Calculations on Ge2 O6 Ti1 Zr1 (No. 38) with r²SCAN+rVV10 yield an average electron effective mass of 0.40 m_e.
Calculations on FePtNi (I4mm) with PET-OMat-S (machine-learned potential) yield a volume per atom of 13.0 A^3/atom.
Calculations on Cu2 P2 Zr1 (No. 164) (uniaxially strained by -2.4% along [0001]) with DFT (PBEsol) yield a calculated E_gap of 0.00 eV.
Calculations on K1 La1 O6 Zr2 (No. 38) with DFT (PBEsol) (remark: doubtful) yield an average electron effective mass of 0.68 m_e.
With GFN1-xTB (tight binding), we obtain for zinc-blende gallium nitride (No. 216) a transverse sound velocity vt of the polycrystalline aggregate of 3.178 km s⁻¹ and a θD from the mean sound velocity of 448.5 K. Experiment gives GaN (P63mc) a transverse speed of sound of 4.44 km/s (from the single-crystal elastic constants). Experiment gives GaN (wurtzite, P63mc) a Debye temperature of 600 K.
Calculations on Ga4 Ni3 (No. 12) (at the lattice parameters of Ni₃Al₄) with WC yield a N(E) within ~0.2 eV of EF of 0.491 states/eV per atom.
Calculations on As1 Ba4 Bi1 O12 Sb2 (No. 139) with PBEsol+D3 yield a N(E) within ~0.4 eV of EF of 0.075 states/eV per atom.
With DFT (PBEsol), we obtain for Al1 Bi1 Fe2 O6 (No. 146) (uniaxially strained by -1.5% along [0001]) an average electron effective mass of 1.62 m_e.
With DFT (PBE), we obtain for C2 Dy1 Mn2 (No. 70) a heat of formation of -0.29 eV/atom.
Calculations on InGaSc2N4 (P3m1) with r2SCAN meta-GGA yield a wavenumber of the lowest-lying optical phonon at the Brillouin zone centre (negative if imaginary) of 78.20 cm-1.
With rSCAN, we obtain for B20 manganese monosilicide ((111)-plane biaxial strain: +3%) (remark: doubtful) an E(ε) − E(0) of 21.05 meV per atom and a direction-averaged in-plane stress σip (positive for tension) of 9.195 GPa.
Calculations on CoAuSn8 (C222) with DFT (PBEsol) yield a unit-cell parameter a of 6.406 Å, a unit cell dimension b of 11.31 Å, a length of lattice vector c of 6.388 Å, a crystal density of 8.649 g/cc and an avg. NN distance rNN of 2.685 Å.